TiWCo2Si2 (P2_1/m), spin-restricted
functional: r2SCAN
atomic volume: 12.5 Å³/atom

KNa2Tl (Fm-3m)
functional: r2SCAN
atomic volume: 34.2 Å³/atom

Li2BrCl (I-42d)
functional: r²SCAN+rVV10
atomic volume: 22.2 Å³/atom

RbBe2CN3 (Cmcm)
functional: r²SCAN+rVV10
atomic volume: 14.2 Å³/atom

LiRuB (P4/nmm), spin-restricted
functional: r2SCAN
atomic volume: 12.8 Å³/atom

Mg5CoO6 (C2/m)
functional: PBE+U
atomic volume: 9.7 Å³/atom

Y2Mo2O7 (Fd-3m)
functional: HSE06
atomic volume: 12.2 Å³/atom
observed: volume = 12.17 Å³/atom (diffraction)

BaIr2As2 (P3_221)
functional: r²SCAN+rVV10
atomic volume: 21.4 Å³/atom

Rb2HgF4 (I4/mmm)
functional: r2SCAN
atomic volume: 20.6 Å³/atom

CaMoO3 (Imma)
functional: r2SCAN
atomic volume: 11.9 Å³/atom
observed: CaMoO3 (Pnma): volume = 11.84 Å³/atom (diffraction)

Na4TeO5 (I4)
functional: r²SCAN+rVV10
atomic volume: 12.4 Å³/atom
observed: Na4TeO5 (P-1): volume = 11.88 Å³/atom (diffraction)

ThFeCo4 (P-6m2)
functional: r2SCAN
atomic volume: 14.4 Å³/atom

Zr3IrC (Cmcm)
functional: r2SCAN
atomic volume: 17.4 Å³/atom

K2NaCu3P2 (R3m)
functional: HSEsol
atomic volume: 21.1 Å³/atom

Na4Bi2O5 (P-3m1)
functional: r2SCAN
atomic volume: 16.9 Å³/atom

LiCuAl2S4 (Pc)
functional: PBE
atomic volume: 19.4 Å³/atom

BaCaCdP2 (Cmc21)
functional: HSE06
atomic volume: 26.6 Å³/atom

LuTaO4 (lutetium tantalate) (Pnna)
functional: r²SCANh
atomic volume: 11.7 Å³/atom
observed: LuTaO4 (P2/c): volume = 11.92 Å³/atom (diffraction)

Y6OsCd2 (Immm)
functional: r2SCAN
atomic volume: 28.0 Å³/atom

Zr2TiNS2 (P6_3/mmc)
functional: r2SCAN
atomic volume: 15.0 Å³/atom

Cs3Pr2AuTe4 (P-3m1)
functional: PBE
atomic volume: 43.8 Å³/atom

LiScTi2O6 (Pmc2_1)
functional: r2SCAN
atomic volume: 10.2 Å³/atom

TaRuIrSi (Cmc2_1)
functional: r2SCAN
atomic volume: 14.5 Å³/atom

K2CoO2 (Pnma)
functional: r2SCAN
atomic volume: 18.2 Å³/atom